First-principles data

LDA predicts that cubic Ni<sub>6</sub>MnBi in Fm-3m (1/1 SL) has a density of states within about 0.4 eV of the Fermi energy of 0.960 states/eV per atom, a spin polarisation near the Fermi level of 16.48 % and a maximum site-projected spin moment of 3.175 Bohr magnetons.
HSE06 predicts that cubic VRu<sub>3</sub> in Pm-3m has an atomic volume of 13.2 A^3/atom.
LDA gives tetragonal ordered PdAl<sub>0.5</sub>Ga<sub>0.5</sub> in P4/mmm (3/3 SL) an enthalpy of formation of -0.76 eV per atom.
HSE06 predicts that rhombohedral CsLuTe<sub>2</sub> in R-3m has an enthalpy of formation of -1.54 eV per atom.
r2SCAN gives monoclinic MnAlB in C2/m a lattice parameter along the a axis of 7.531 Å, a b-axis lattice constant of 2.927 Å, a cell parameter along the c axis of 5.600 Å, a ρ of 4.990 g/cm3, an average nearest-neighbour interatomic distance of 1.981 Å and a conventional-cell β of 91.42 deg.
PET-OMat-S (machine-learned potential) gives tetragonal ZrTaV<sub>2</sub>Ge<sub>2</sub> in P4mm an enthalpy of formation of -0.53 eV per atom.
PBEsol predicts that monoclinic ordered ZrSi<sub>0.5</sub>Ge<sub>0.5</sub> in P2<sub>1</sub>/c (2/2 SL) has an atomic volume of 17.8 A^3/atom.
LDA predicts that hexagonal TlSb<sub>2</sub> in P6/mmm has a density of states within about 0.4 eV of the Fermi energy of 0.491 states/eV per atom.
PET-OMAD-S (machine-learned potential) gives orthorhombic ordered Hf<sub>0.5</sub>Zr<sub>0.5</sub>GaSn<sub>2</sub> in Cmmm (1/1 SL) an enthalpy of formation of -0.27 eV per atom.
r2SCAN-L predicts that tetragonal WIr<sub>4</sub> in I4/m has a density of states within about 0.4 eV of the Fermi energy of 0.874 states/eV per atom.
HSE06 gives Ni5CuIn2 in R-3m an atomic volume of 12.9 A^3/atom.
PBEsol predicts that orthorhombic Ir<sub>2</sub>Co<sub>3</sub>Ni<sub>3</sub> in Pmm2 (1/1 SL) has a density of states within about 0.4 eV of the Fermi energy of 1.222 states/eV per atom, a spin polarisation near the Fermi level of -37.08 % and a maximum site-projected spin moment of 1.748 Bohr magnetons.
PBEsol predicts that trigonal CaMgZn<sub>2</sub>O<sub>2</sub>S<sub>2</sub> in P3m1 (1/1 SL) has a CBM effective mass of 0.27 mₑ.
optB88-vdW predicts that tetragonal ordered Ta<sub>0.5</sub>Nb<sub>0.5</sub>RuCoAl in P-4m2 (2/2 SL) has a density of states within about 0.4 eV of the Fermi energy of 0.644 states/eV per atom, a spin polarisation near the Fermi level of 36.01 % and a maximum site-projected spin moment of 0.830 Bohr magnetons.
PBEsol+D3(BJ) predicts that MgZnO2 in P4/mmm (1 + 1 superlattice) has a bulk modulus B<sub>0</sub> of 184 GPa.
PBEsol predicts that monoclinic SrAgBiSe<sub>3</sub> in P2<sub>1</sub>/m has a CBM effective mass of 0.24 mₑ.
SOGGA gives tetragonal FeNiZn<sub>4</sub>Cd<sub>2</sub> in P4/mmm (remark: doubtful: it includes the strain energy of another functional's geometry) an enthalpy of formation of 0.06 eV per atom.
PBEsol+DMFT predicts that AlB2-type vanadium diboride in P6/mmm has a theoretical band gap of 0.00 eV. In experiments on VB2 (P6/mmm), the band gap is 0 eV (a metal, no gap).
SevenNet-0 (machine-learned potential) predicts that cubic HfPtNi<sub>4</sub> in F-43m has an atomic volume of 12.8 A^3/atom.
HSE06+D3(BJ) predicts that a sheet of Co2AsTe2 (two layers, parallel, Te over Co) (remark: doubtful) has a work function Φ of 5.02 eV.
PBEsol+SOC predicts that CaCoSn in P4/nmm has a net magnetic moment μ of 0.19 Bohr magnetons per atom.
PET-OMat-S (machine-learned potential) predicts that rhombohedral HfCoNiSi<sub>3</sub> in R3m has an atomic volume of 14.6 A^3/atom.
HSE06 predicts that monoclinic ordered RbAlAs<sub>0.5</sub>P<sub>0.5</sub> in P2/c (2/2 SL) has a CBM effective mass of 0.41 mₑ.
WC predicts that tetragonal CeSeCl in P4/nmm has a net magnetic moment μ of 0.32 Bohr magnetons per atom.